Experimentally, Al (phase not stated) has a density of 2.7 g/cm³ (4.2 K, 99.7% purity). DFT-r2SCAN gives hcp aluminium a density of 2.812 g/cm³, a ⟨dNN⟩ of 2.810 Å, a lattice parameter along the a axis of 2.810 Å, a c-axis length of 4.662 Å and a ⟨dNN⟩ (Al site, 12-fold coordination) of 2.825 Å.
Experimentally, KNiF3 (perovskite, Pm-3m) has a density of 3.99 g/cm³. DFT-PBE gives potassium trifluoronickelate (KNiF3) in P4/mmm a density of 3.811 g/cm³, a ⟨dNN⟩ of 2.202 Å, a lattice parameter along the a axis of 4.078 Å, a c-axis length of 8.110 Å and a ⟨dNN⟩ (Ni site, 6-fold coordination) of 2.035 Å.
In the lab, TiO2 (Pbcn) shows a density of 4350 kg/m³ (α-PbO2 type, orthorhombic, theoretical (X-ray) density) and a = 4.531, b = 5.501, c = 4.906 Å (powder, on the paper's own axes). DFT-PBE predicts that titanium(IV) oxide-II has a density of 4.211 g/cm³, a ⟨dNN⟩ of 1.880 Å, a lattice parameter along the a axis of 4.583 Å, a unit cell dimension b of 5.575 Å, a c-axis length of 4.931 Å and a ⟨dNN⟩ (Ti site, 6-fold coordination) of 1.990 Å.
DFT-PBEsol predicts that RuSi2 in Fm-3m has a density of 5.853 g/cm³, a ⟨dNN⟩ of 2.438 Å, a lattice parameter along the a axis of 5.630 Å and a ⟨dNN⟩ (Ru site, 8-fold coordination) of 2.438 Å.
rVV10 predicts that AsBi3 in Cm has a density of 8.781 g/cm³, a ⟨dNN⟩ of 2.933 Å, a lattice parameter along the a axis of 12.71 Å, a unit cell dimension b of 4.440 Å, a c-axis length of 4.788 Å and a conventional unit cell angle β of 100.6 °.
DFT-r2SCAN predicts that Al4AsSb3 in Amm2 has a density of 4.091 g/cm³, a ⟨dNN⟩ of 2.577 Å, a lattice parameter along the a axis of 4.285 Å, a unit cell dimension b of 8.572 Å, a c-axis length of 12.11 Å and a ⟨dNN⟩ (Al site, 4-fold coordination) of 2.625 Å.
When BiMnO3 (perovskite) is measured, the density is 8.43 g/cm³ (from unit-cell volume). DFT-PBE predicts that BiMnO3 in R3 (remark: not the ground state) has a density of 8.246 g/cm³, a ⟨dNN⟩ of 2.034 Å, a lattice parameter along the a axis of 5.603 Å, a c-axis length of 13.86 Å and a ⟨dNN⟩ (Mn site, 6-fold coordination) of 2.043 Å.
DFT-PBE predicts that FeYAsS in P4/nmm has a density of 5.285 g/cm³, a ⟨dNN⟩ of 2.529 Å, a lattice parameter along the a axis of 4.449 Å, a c-axis length of 7.990 Å and a ⟨dNN⟩ (Y site, 4-fold coordination) of 2.660 Å.
DFT (LDA) gives CaPbH4 in P-6m2 a density of 6.365 g/cm³, a ⟨dNN⟩ of 2.271 Å, a lattice parameter along the a axis of 3.844 Å, a c-axis length of 5.123 Å and a ⟨dNN⟩ (Ca site, 3-fold coordination) of 2.219 Å.
In the lab, Au2S (cubic, Pn-3m) at ambient pressure shows a density of 11 g/cm³ (298 K). DFT-PBEsol gives digold sulfide (Au2S) in Pn-3m (pressurized to 1.5 GPa) a density of 9.817 g/cm³ and a relative volume change of -1.782 %.
DFT-PBEsol predicts that Sr2ZrTiO6 in I4/m has a density of 5.339 g/cm³, a ⟨dNN⟩ of 2.099 Å, a lattice parameter along the a axis of 5.619 Å, a c-axis length of 8.085 Å and a ⟨dNN⟩ (Ti site, 6-fold coordination) of 1.961 Å.
DFT-PBE predicts that SrGe2 in I4/mmm has a density of 4.334 g/cm³, a ⟨dNN⟩ of 2.605 Å, a lattice parameter along the a axis of 4.560 Å, a c-axis length of 8.580 Å and a mean distance between the Ge site and its first-shell neighbors of 2.350 Å.
DFT-r2SCAN predicts that Li2TiTeO6 in R3 has a density of 4.818 g/cm³, a ⟨dNN⟩ of 1.919 Å, a lattice parameter along the a axis of 5.045 Å, a c-axis length of 13.38 Å and a ⟨dNN⟩ (Ti site, 6-fold coordination) of 1.966 Å.
DFT-PBEsol gives GaAlO3 in Cm a density of 4.805 g/cm³, a ⟨dNN⟩ of 1.827 Å, a lattice parameter along the a axis of 12.07 Å, a unit cell dimension b of 2.983 Å, a c-axis length of 5.722 Å and a conventional unit cell angle β of 103.8 °.
DFT-PBEsol predicts that Sc2YN3 in I4/mmm has a density of 4.961 g/cm³, a ⟨dNN⟩ of 2.215 Å, a lattice parameter along the a axis of 3.274 Å, a c-axis length of 13.79 Å and a ⟨dNN⟩ (Y site, 6-fold coordination) of 2.335 Å.
DFT-PBE predicts that HfWN2 in Ama2 has a density of 14.67 g/cm³, a ⟨dNN⟩ of 2.204 Å, a lattice parameter along the a axis of 5.803 Å, a unit cell dimension b of 5.941 Å and a c-axis length of 10.26 Å.